DFT results

| compound | symmetry | case | experimental value | method | remark | computed electronic band gap [eV] |
|---|---|---|---|---|---|---|
| BaCu$_{2}$AlS$_{4}$ | I-42m | - | - | HSE12+SOC | - | 0.00 |
| LaTeF | P-6m2 | - | - | DFT-HSE06 | - | 1.40 |
| MnTaGaC | P-3m1 | - | - | SCAN | - | 0.00 |
| La$_{2}$SbSe | R-3m | - | - | DFT-HSE06 | - | 0.00 |
| NaMnSb | P4/nmm | - | - | DFT-HSE06 | not the ground state; doubtful | 0.60 |
| powellite (calcium molybdate) | - | biaxially strained by +1% in the (110) plane | unstrained CaMoO4 (tetragonal scheelite, I41/a): band gap 3.79 eV (powder, UV-vis diffuse reflectance) | MGGAC | - | 4.13 |
| Ba4AsTe2I | I4/mmm | on the lattice of Ba4SbTe2I | - | MS-PBEl | - | 1.24 |
| Be2Zn3Se5 | R3m | - | - | DFT (LDA) | - | 1.91 |
| FeSi-type ruthenium monosilicide | P2$_{1}$3 | - | band gap 0.26 eV (electrical transport) | PBEsol+DMFT | - | 0.21 |
| Sn$_{7}$C | P-43m | +4.5% [001]/[110] shear strain | - | DFT-HSE06 | - | 0.00 |
| SrPbMg2O2S2 | No. 156 | - | - | DFT-HSE06 | - | 3.58 |
| Hf$_{2}$Pt$_{2}$TlSb | I-42d | constrained to the Hf$_{2}$Pt$_{2}$AlSb lattice | - | revPBE0 | - | 1.77 |
| Ca$_{5}$NbO$_{6}$ | C2/m | +2.4% strain applied along the [100] axis | - | WC | - | 0.00 |
| AuCu2 | C2/m | - | - | HSE12s | - | 0.00 |
| ScFeGa$_{5}$ | P4/mmm | - | - | DFT-r2SCAN | - | 0.00 |
| TlSe-type InGaTe2 | I4/mcm | +2% biaxial strain in the (110) plane | - | rev-vdW-DF2 | - | 0.00 |
| Ga5Al3Sb4As4 | Amm2 | +3% uniaxial strain along [100], other dimensions held | - | DFT-r2SCAN | - | 0.41 |
| ordered CaIn$_{1.5}$Ga$_{0.5}$Te$_{4}$ | Pm | biaxially strained by +3.6% in the (010) plane | - | evGW0@r2SCAN | - | 1.84 |
| CuInTe2 | I-42d | -0.5% biaxial strain in the (110) plane | unstrained CuInTe2 (I-42d): band gap 1.0 eV | DFT-HSE06 | - | 1.03 |
| ScGaAlN$_{3}$ | I4mm | - | - | DFT (LDA) | - | 0.70 |
| K$_{2}$InBiIBr$_{5}$ | P1 | - | - | DFT-HSE06 | - | 1.84 |
| ZrTa2Nb2 | C2/m | - | - | DFT-r2SCAN | - | 0.00 |
| V$_{5}$Si | Cmmm | - | - | DFT (LDA) | - | 0.00 |
| HfRhNiCu | Pmmm | biaxially strained by -0.8% in the (001) plane | - | DFT-r2SCAN | - | 0.00 |
| orthorhombic molybdenum nickel boride | - | - | band gap 0 eV (metallic, no gap) | DFT-r2SCAN | - | 0.00 |
| AgTlTe | Pnma | biaxially strained by -0.8% in the (001) plane | - | DFT-PBEsol | - | 0.44 |
| ordered Sn$_{0.5}$Si$_{2}$Ge$_{0.5}$C$_{2}$ | Cm | - | - | N12 | - | 0.00 |
| Sr2Cu2In | Immm | - | - | DFT-HSE06 | - | 0.00 |
| rock-salt InP | Fm-3m | -1% biaxial strain in the (110) plane | unstrained InP (zinc blende, F-43m): band gap 1.34 eV (300 K) | DFT (LDA) | - | 0.00 |
| LaAu$_{2}$Cd$_{2}$ | Fmmm | - | - | DFT-HSE06 | - | 0.00 |
| LaNi2P2 | I4/mmm | +1% biaxial strain in the (001) plane | unstrained LaNi2P2 (I4/mmm): band gap 0 eV (a metal, no gap) | v2-sregTM | - | 0.00 |
| PbGe$_{2}$S$_{2}$Se | Cmc2$_{1}$ | - | - | DFT-HSE06 | - | 1.69 |